Simulation summary

| Crystal | Symmetry | System | Functional | Remark | Result | lab value |
|---|---|---|---|---|---|---|
| intermetallic W2Ir9Pt | P4/mmm, tetragonal | neutral W antisite on the Ir site (site 3 of 4), 48-atom cell, from the pure elements | HSE06 hybrid DFT | doubtful: it includes the strain energy of another functional's geometry | formation enthalpy 0.7 eV | - |
| InGa3As3Sb | Pm, monoclinic | neutral Sb antisite on the As site (next to 3 Ga and 1 In), 32-atom cell, from the pure elements | rVV10 | doubtful: it includes the strain energy of another functional's geometry | formation enthalpy 0.5 eV | - |
| HfTiS2Se2 | P2/m, monoclinic | substitutional Al on the Ti site, 1 in 4 | rev-vdW-DF2 | - | DOS within ~0.4 eV of EF 0.221 states/eV per atom | - |
| K2MnCl4Br2 | I4/mmm, tetragonal | (101) slab, 22.6 Å film | PBEsol+DMFT | - | calculated E_gap 1.5 eV | - |
| intermetallic Ti3Ir2Zn3 | P-62m, hexagonal | - | GGA-PBEsol | - | volume per atom 15 Å^3/atom | - |
| zinc aluminum tin oxide (ZnAl2SnO6) | R3, rhombohedral | neutral Zn antisite on the Al site (site 2 of 2), 40-atom cell, from the pure elements | PBEsol+D3(BJ) | doubtful: it includes the strain energy of another functional's geometry | formation enthalpy 6.0 eV | - |
| Y4BiTe3 | I4/mmm | (100) surface, 15.3 Å film | r2SCAN meta-GGA | - | electron work function 3.1 eV | - |
| Ga5PAs4 | I-4m2, tetragonal | (100) slab, 7.9 Å film | SCAN+rVV10 | - | calculated Eg (direct) 1.418 eV | bulk GaP0.2As0.8 (alloy, F-43m): band gap = 1.65 eV (300 K, direct, electroreflectance) |
| hexagonal tantalum diboride | - | substitutional Sb on the Ta site, 12.5% Sb | LAK | - | DOS within ~0.4 eV of EF 0.326 states/eV per atom | - |
| ZrSc15Pt8Zn4 | R3m | - | GGA-PBEsol | - | DOS within ~0.4 eV of EF 0.762 states/eV per atom | - |
| MgLa3Pt2AuIn2 | Amm2, orthorhombic | - | r2SCAN meta-GGA | - | ΔHf -1.0 eV/atom | - |
| ScMnGe | P31m | - | r2SCAN meta-GGA | - | DOS within ~0.4 eV of EF 0.639 states/eV per atom; spin polarization ratio near the Fermi energy -34.38 %; largest atomic spin magnetic moment 3.788 Bohr magnetons | - |
| intermetallic Nb8Co | I4/mmm, tetragonal | (100) slab, 14.4 Å film | r2SCAN meta-GGA | doubtful | electron work function 3.7 eV | - |
| intermetallic PtPd2Ni9 | P4/mmm, tetragonal | substitutional Ga on the Pt site, 1 in 4 | PET-OMat-S (machine-learned potential) | - | substitution energy -0.7 eV | - |
| Rb2TiBr6 (rubidium hexabromotitanate(IV)) | Fm-3m, cubic | - | DFT-LDA | - | volume per atom 29 Å^3/atom | - |
| RhPt2Pd8 | C2/m | (110) surface, 11.2 Å film | BEEF-vdW | - | electron work function 5.2 eV | - |
| Sb4O5Br2 | P21/c, monoclinic | - | r2SCAN meta-GGA | - | lattice constant a 6.730 Å; unit-cell edge length b 5.201 Å; cell length c 13.47 Å; interaxial angle β in the conventional cell 98.58 deg | a = 6.607, b = 5.143, c = 13.47 Å (single crystal, 293 K, single-crystal X-ray diffraction, on the paper's own axes) |
| intermetallic Mg2Pd9In | P4/mmm, tetragonal | substitutional Al on the In site, 1 in 4 | rMS-RPBEl | doubtful: it includes the strain energy of another functional's geometry | substitution energy -0.8 eV | - |
| 4H-tin disulfide | - | substitutional Ca on the Sn site, 1 in 8 | r2SCAN+rVV10 | doubtful | substitution energy 0.0 eV | - |
| intermetallic V3Cr5 | Im-3m, cubic | neutral vanadium antisite on the Cr site (next to 8 Cr), 32-atom cell | r2SCAN+rVV10 | - | DOS within ~0.4 eV of EF 0.814 states/eV per atom | - |
| niobium telluride (Nb3Te5) | P1, triclinic | neutral Te vacancy (site 7 of 10), 32-atom cell, Te-rich | r2SCAN meta-GGA | - | formation enthalpy 2.9 eV | - |
| In5Al3As6Sb2 | P1, triclinic | neutral Sb antisite on the In site (site 5 of 5), 32-atom cell, from the pure elements | MACE-MPA-0 (machine-learned potential) | - | formation enthalpy 1.3 eV | - |
| Cs2La2SnPbF12 | P3 | - | HSE06 hybrid DFT | - | calculated E_gap 5.5 eV | - |
| CaSn2O3 | Pnma | sheet, 1 layer | MS0 | - | ionisation energy 5.1 eV | - |